Calculated properties

HSE06 predicts that CaInVF6 [P312] has a cell volume per atom of 18 A^3/atom.
HISS predicts that CdGa4Bi4O [R3m] has a cell volume per atom of 28 A^3/atom.
r2SCAN predicts that V<sub>5</sub>Zn [Cmmm] has a cell volume per atom of 13 A^3/atom.
PBEsol gives Mn<sub>2</sub>Bi [P4/nmm] (remark: not the ground state) a cell volume per atom of 17 A^3/atom.
PBEsol gives ordered LaAl<sub>0.75</sub>Ga<sub>0.25</sub> [Cm] a cell volume per atom of 28 A^3/atom.
r2SCAN gives CsLuS<sub>2</sub> [P6<sub>3</sub>/mmc] a cell volume per atom of 28 A^3/atom.
HISS gives NaLiO [F-43m] a cell volume per atom of 11 A^3/atom.
PBEsol predicts that ZnSnP<sub>2</sub> [P-4m2] has a cell volume per atom of 22 A^3/atom.
PET-MAD-S 1.6 (machine-learned potential) predicts that Sn3Ge5 [Cm] has a cell volume per atom of 28 A^3/atom.
PET-MAD-S 1.6 (machine-learned potential) gives ordered ZnS<sub>0.5</sub>Se<sub>0.5</sub> [P-4m2] a cell volume per atom of 21 A^3/atom.
r2SCAN predicts that FeCuAl [P4/nmm] has a cell volume per atom of 12 A^3/atom.
HSE06 gives Ti<sub>3</sub>Mo<sub>2</sub>Zn [P4/mmm] a cell volume per atom of 16 A^3/atom.
PBEsol predicts that MgSn5 [P-62m] has a cell volume per atom of 25 A^3/atom.
LAK gives NbVCN [P-6m2] a cell volume per atom of 11 A^3/atom.
PET-OMAD-S (machine-learned potential) gives Ba2NiPdO6 [P-3m1] a cell volume per atom of 14 A^3/atom.
MACE-MPA-0 (machine-learned potential) gives PbLaAgSeTe<sub>2</sub> [Cmcm] a cell volume per atom of 31 A^3/atom.
PET-MAD-S 1.6 (machine-learned potential) predicts that K<sub>2</sub>CaCdSb<sub>2</sub> [P-4m2] has a cell volume per atom of 35 A^3/atom.
PET-OMAD-S (machine-learned potential) predicts that Te [R-3] (at 1 GPa) has a cell volume per atom of 31 A^3/atom. Experimentally, Te (P3121) at ambient pressure has a volume of 33.99 Å³/atom (diffraction).
r²SCAN+D3(BJ)-ATM gives Sn2GeSi2C [Cm] a cell volume per atom of 21 A^3/atom.
PET-MAD-S 1.6 (machine-learned potential) gives LaAgSi [I4<sub>1</sub>md] ((001) biaxial strain, ε = -1.2%) a cell volume per atom of 23 A^3/atom.
r2SCAN predicts that La<sub>2</sub>TlTe [Cmcm] has a cell volume per atom of 34 A^3/atom.
PET-MAD-S 1.6 (machine-learned potential) gives LaScPt<sub>2</sub>Ga<sub>2</sub> [P-3m1] a cell volume per atom of 20 A^3/atom.
HSE06 predicts that ZnGePAs [R3m] (under an applied pressure of 4 GPa) has a cell volume per atom of 21 A^3/atom.
vdW-DF-C09 gives PdAu [C2/m] a cell volume per atom of 16 A^3/atom.
Stillinger-Weber (force field) predicts that Cd4SeTe3 [I-42m] has a cell volume per atom of 32 A^3/atom.
SOGGA gives Ta<sub>2</sub>Mo [Fmmm] a cell volume per atom of 17 A^3/atom.
HISS gives Cd<sub>6</sub>HfO<sub>8</sub> [Fm-3m] a cell volume per atom of 14 A^3/atom.
r2SCAN gives FeCo<sub>5</sub>Al<sub>3</sub>Si<sub>3</sub> [Imm2] (remark: doubtful) a cell volume per atom of 11 A^3/atom.
MACE-MPA-0 (machine-learned potential) predicts that CoMnO<sub>3</sub> [R3] has a cell volume per atom of 10 A^3/atom.
AM05 predicts that Rh<sub>3</sub>Ga<sub>2</sub>Al [P4/mmm] has a cell volume per atom of 13 A^3/atom.
r2SCAN gives La<sub>3</sub>Y<sub>3</sub>In<sub>2</sub>GaGe<sub>3</sub> [C2] a cell volume per atom of 27 A^3/atom.
HSE06 gives Y<sub>2</sub>Sc<sub>3</sub>In<sub>2</sub>N<sub>7</sub> [R3m] ((0001) biaxial strain, ε = -4.5%) a cell volume per atom of 12 A^3/atom.